DFT results

MACE-MPA-0 (machine-learned potential) gives LiAlSi (F-43m) (+2% biaxial strain in the (110) plane) a mean atomic volume of 17.7 Å³/atom. Experimentally, unstrained LiAlSi (F-43m) has a volume of 17.38 Å³/atom (diffraction).